DFT results

[r2SCAN+rVV10] portlandite CaO₂H₂: calculated smallest direct gap = 4.91 eV
[DFT-HSE06] monoclinic InCl₃ in No. 12: calculated smallest direct gap = 4.97 eV
[DFT-HSE06] triclinic W₂CuBiO₈ in No. 2: calculated smallest direct gap = 2.38 eV [expt.: smallest direct gap 1.95 eV (triclinic, powder, UV-vis absorption)]
[r2SCAN+rVV10] monoclinic ScNa₃Br₆ in No. 12: calculated smallest direct gap = 3.64 eV
[DFT-HSE06] δ-AlLiO₂: calculated smallest direct gap = 8.33 eV
[DFT-HSE06] BeAu2I4 in I41/a: calculated smallest direct gap = 2.78 eV
[DFT-HSE06] rhombohedral LaNaPo₂ in No. 166: calculated smallest direct gap = 2.61 eV
[r2SCANh] Ba5Nb2O10 in C2: calculated smallest direct gap = 3.93 eV, crystal density = 6.15 g/cm^3